Simulation summary

crystal & space group & case & theory & remark & result & lab value \\
\hline
double perovskite MgLa$_{2}$ZrO$_{6}$(010) surface & - & 11.5 Å film & HSE06 & - & electron affinity (EA) 1.7 eV & - \\
TiCo2Si & Fm-3m & - & r2SCAN & - & formation enthalpy -0.7 eV atom⁻¹ & formation enthalpy -0.636 eV per atom (give or take 0.018, at 298 K, by direct synthesis calorimetry) \\
germanium disulphide (GeS$_{2}$) & P4$_{2}$/nmc & Mn$_{\mathrm{Ge}}$ center, 1 in 8 & optB88-vdW+SOC & - & total spin moment m$_{s}$ of the cell 3.007 Bohr magnetons; maximum spin magnetic moment on a single atom 3.023 Bohr magnetons; magnitude of the largest atomic orbital magnetic moment 0.012 Bohr magnetons & - \\
Mg4PdAg2 & R-3m & Cd substituting for Ag, 1 in 8 & HSE06 & - & substitutional energy 0.2 eV & - \\
Ti$_{3}$Mo$_{3}$Al$_{2}$ & R32 & - & EAM (force field) & - & lowest optical phonon frequency at Γ (imaginary shown as negative) 125.2 cm⁻¹ & - \\
hP16-WB3 & P63/mmc & N substituting for B, 1 in 36 & HSE06 & - & electronic DOS in a window of about ±0.4 eV centered on the Fermi energy 0.131 states/eV per atom & - \\
ordered SnAs$_{0.8}$P$_{0.2}$(100) surface & I4/mmm & 6.0 Å film & HSE06 & doubtful: the cell's symmetry or starting geometry may have kept it from a lower structure & work function φ 4.8 eV & - \\
CaPd$_{3}$Ge$_{2}$ & P6$_{3}$/mmc & Vac$_{\mathrm{Pd}}^{0}$ center (7-fold site), 36-atom cell, from the pure elements & r2SCAN & - & formation enthalpy 1.2 eV & - \\